DFT results

SC16 GaAs, [110] axis strained uniaxially by +2%
functional: bond-order (force field)
V/N: 20.9 Å³/atom
lab value: unstrained GaAs (F-43m): volume 22.59 Å³/atom (diffraction)

IrNi5CuAg in #71
functional: PBEsol
V/N: 11.8 Å³/atom

PtTe2O6F2 in #147
functional: r²SCAN+rVV10
V/N: 14.2 Å³/atom

Sr3Ga3Ge2TaO14 in #150, (0001) in-plane biaxial strain of +1%
functional: HSE06
V/N: 13.8 Å³/atom

LiAgMoO4 in #82
functional: MACE-MPA-0 (machine-learned potential)
V/N: 16.9 Å³/atom

Zr8Cr in #139
functional: r2SCAN
V/N: 21.8 Å³/atom

PtLi in Pmmn
functional: SevenNet-l3i5 (machine-learned potential)
V/N: 14.7 Å³/atom
lab value: PtLi (P-6m2): volume 13.62 Å³/atom (diffraction)

L12 TiPd3, (111) in-plane biaxial strain of +1.2%
functional: MEAM (force field)
V/N: 15.1 Å³/atom
lab value: unstrained TiPd3 (Pm-3m): volume 13.94 Å³/atom (diffraction)

MnFe2Pt2Ni5 in #123, [100] axis strained uniaxially by -0.5%
functional: CHGNet 0.3.0 (machine-learned potential)
V/N: 12.3 Å³/atom

BaLuP2O8 in #164
functional: r2SCAN
V/N: 15.6 Å³/atom

SiS2 in #194
functional: r²SCAN+D3(BJ)
V/N: 18.1 Å³/atom
lab value: SiS2 (I-42d): volume 21.34 Å³/atom (diffraction)

SeS in #5
functional: r²SCAN+D3(BJ)
V/N: 27.3 Å³/atom

Hf2NiCu3AlGa in #156, (0001) in-plane biaxial strain of +2.25%
functional: r2SCAN
V/N: 15.1 Å³/atom

TiTaNbN3 in #156, at 3 GPa
functional: r2SCAN
V/N: 10.2 Å³/atom

NiCu6Zn in #123, (001) in-plane biaxial strain of -0.75%
functional: r2SCAN
V/N: 11.5 Å³/atom

C4H2N2O4 in #14, at 3 GPa
functional: r²SCAN+D3(BJ)
V/N: 8.7 Å³/atom
lab value: C4H2N2O4 (P21/c) at ambient pressure: volume 10.12 Å³/atom (293 K, diffraction)